First-principles data

## Ca2GaGe3Zn4 (P-4m2, tetragonal)
DFT (r2SCAN) results
electrons per atom (filled shells, Zn 3d): 10
band centre from the Fermi level (filled shells, Zn 3d): -7.91 eV
electrons per atom (filled shells, Ga 4s): 1.5
band centre from the Fermi level (filled shells, Ga 4s): -6.24 eV
electrons per atom (filled shells, Ga 4p): 2.8
band centre from the Fermi level (filled shells, Ga 4p): -3.40 eV

## TiNbAlC (P63mc)
DFT (r2SCAN) results
remark: metallic, and in good metals electrons carry most of the heat
electronic thermal conductivity by Wiedemann Franz at 300 K: 39 W/(m K)
bulk over shear modulus: 1.35
longitudinal sound speed: 7.97 km/s
transverse sound speed: 4.87 km/s
mean sound speed: 5.38 km/s
Debye temperature: 662 K
minimum lattice thermal conductivity: 1.7 W/(m K)

## GeHfTi (P-62m, hexagonal)
DFT (r2SCAN) results
theoretical band gap with spin-orbit coupling: 0.00 eV

## Ni3Si5Y2 (Ibam, orthorhombic)
DFT (r2SCAN) results
shear modulus: 83.5 GPa
Young's modulus: 210 GPa
Poisson ratio: 0.26
density: 5.52 g/cm³
hydrostatic bulk modulus: 143 GPa
universal anisotropy index: 0.19

## BiCd4O(BO3)3 (Cm)
DFT (r2SCAN) results
volume: 12.2 Å³/atom
experiment: volume 12.21 Å³/atom (293 K, diffraction)

## Fr2Sb2Si (Ibam, orthorhombic)
r2SCAN+rVV10 results
mean Bader charge (Fr): 0.72 e
mean Bader charge (Si): 0.10 e
mean Bader charge (Sb): -0.77 e

## BiSb4Sn5 (I4/mmm, tetragonal)
r2SCAN+rVV10 results
theoretical band gap with spin-orbit coupling: 0.00 eV

## AlB2Ti2 (P4/mbm, tetragonal)
DFT (r2SCAN) results
unscreened plasma energy of free electrons: 2.90 eV
least unscreened plasma energy over polarisations: 2.18 eV
lowest plasmon: 20.11 eV
sunlight absorbed by an opaque piece: 48 %
daylight through a 10 nm film: 20 %
width of hyperbolic range: 0.00 eV

## Ag3F12Na4Rb (Im-3, cubic)
DFT (r2SCAN) results
energy of formation: -2.17 eV/atom

## GaIrPtZn (Pmmm, orthorhombic)
DFT (r2SCAN) results
plasma frequency: 5.65 eV
rms Fermi velocity: 8.19 ×10⁵ m/s
resistivity times mean free path: 13.6 ×10⁻¹⁶ Ω m²
lowest plasma frequency: 4.43 eV
highest plasma frequency: 6.84 eV
resistivity times mean free path along best axis: 8.95 ×10⁻¹⁶ Ω m²

## CuMgNiSn (F-43m, cubic)
DFT (r2SCAN) results
bulk modulus: 112 GPa

## HfLi3S8Sc3 (R-3m, rhombohedral)
DFT (r2SCAN) results
electron mass (in the ab plane): 0.62 m_e
electron mass (along c): 1.1 m_e

## copper oxysulfate (Cu2O(SO4)) (Pnnm, orthorhombic)
r2SCAN+U results
field gradient Vzz (S): 2.70 ×10²¹ V/m²
field gradient's asymmetry (S): 0.88
quadrupole coupling size (S): 4.53 MHz
highest NQR line (S): 2.54 MHz

## FeGa3Ta2 (P63/mmc, hexagonal)
DFT (r2SCAN) results
log moment slope with log volume: 1.26
hydrostatic bulk modulus: 180 GPa

## Ag2BaEuF2S2 (P4mm, tetragonal)
DFT (r2SCAN) results
field gradient Vzz (Ag): 1.22 ×10²¹ V/m²
field gradient's asymmetry (Ag): 0.80
field gradient Vzz (Ba): -0.71 ×10²¹ V/m²
field gradient's asymmetry (Ba): 0.00
quadrupole coupling size (Ba): 4.03 MHz
highest NQR line (Ba): 2.01 MHz

## K3Tb2DyO6 (C2/m)
r2SCAN shifted to the HSE06 gap results
refractive index at long wavelengths: 1.81
electronic permittivity: 3.28
refractive index at 589 nm: 1.84
birefringence at long wavelengths: 0.075
birefringence at 589 nm: 0.081
Abbe number: 42

## MnTi2W2 (I4/mmm, tetragonal)
DFT (r2SCAN) results
interband ε2 (0.5 eV): 66
interband ε2 (0.75 eV): 42
interband ε2 (1 eV): 35
interband ε2 (1.25 eV): 28
interband ε2 (1.5 eV): 26
interband ε2 (2 eV): 24

## C2H4N6O4 (P-1, triclinic)
hybrid DFT (HSE06) results
theoretical least direct gap: 3.88 eV
theoretical band gap with spin-orbit coupling: 3.86 eV

## Cu2FeGeS4 (Pmn21)
DFT (r2SCAN) results
nearest neighbours (Ge–S): 2.25 Å
nearest neighbours (Cu–S): 2.28 Å
nearest neighbours (Fe–S): 2.30 Å

## NaCl-type erbium monosulfide
DFT (r2SCAN) results
remark: metallic, and in good metals electrons carry most of the heat
bulk over shear modulus: 2.17
longitudinal sound speed: 4.64 km/s
transverse sound speed: 2.48 km/s
mean sound speed: 2.77 km/s
Debye temperature: 303 K
minimum lattice thermal conductivity: 0.72 W/(m K)

## Y2ZrZn3 (P-3m1)
DFT (r2SCAN) results
plasma frequency: 2.57 eV
rms Fermi velocity: 3.17 ×10⁵ m/s
resistivity times mean free path: 25.7 ×10⁻¹⁶ Ω m²
lowest plasma frequency: 2.49 eV
highest plasma frequency: 2.73 eV
resistivity times mean free path along best axis: 23.9 ×10⁻¹⁶ Ω m²

## C2CoNd (Cc, monoclinic)
DFT (r2SCAN) results
mean Bader charge (Nd): 1.73 e
mean Bader charge (Co): 0.15 e
mean Bader charge (C): -0.94 e

## Bi2In4S9 (P-3c1, trigonal)
DFT (r2SCAN) results
mean Bader basin volume (Bi): 22.2 Å³
mean Bader basin volume (In): 15.9 Å³
mean Bader basin volume (S): 28.1 Å³

## AgNi2Sc (P4/mmm, tetragonal)
DFT (r2SCAN) results
width of hyperbolic range: 0.00 eV
mean interband ε2 from 800 to 2500 nm: 34

## CrFeSc (C2/m, monoclinic)
DFT (r2SCAN) results
electrons per atom (filled shells, Sc 3d): 1.9
band centre from the Fermi level (filled shells, Sc 3d): -1.45 eV
electrons per atom (filled shells, Cr 3d): 5.1
band centre from the Fermi level (filled shells, Cr 3d): -2.04 eV
electrons per atom (filled shells, Fe 3d): 6.7
band centre from the Fermi level (filled shells, Fe 3d): -2.35 eV

## LaAu8Bi3 (R3m)
DFT (r2SCAN) results
states at the Fermi level: 0.23 per eV per atom

## HfPd4Au3 (I4/mmm)
DFT (r2SCAN) results
volume: 16.4 Å³/atom

## C12H12BN8O4PbRe (P-1, triclinic)
r2SCAN+rVV10 shifted to the HSE06 gap results
refractive index at 589 nm (at 51° from a): 1.82
refractive index at 589 nm (at 47° from b): 1.85
refractive index at 589 nm (at 43° from a): 1.91

## MgRhSr (Pnma, orthorhombic)
DFT (r2SCAN) results
elastic constant (C44): 37.8 GPa
elastic constant (C55): 23.6 GPa
elastic constant (C66): 32.3 GPa

## Au2MgSr2 (P4/mbm, tetragonal)
DFT (r2SCAN) results
states at the Fermi level per eV per atom of its element (Sr 4d): 0.65
states at the Fermi level per eV per atom of its element (Au 5d): 0.040

## Ba2IrO6 (Fm-3m, cubic)
hybrid DFT (HSE06) results
sizes of the largest moments within atomic spheres (Ir): 0.41 μB

## Br2HoSe2Y (Pmm2, orthorhombic)
hybrid DFT (HSE06) results
remark: 4f levels left out
theoretical band gap: 3.19 eV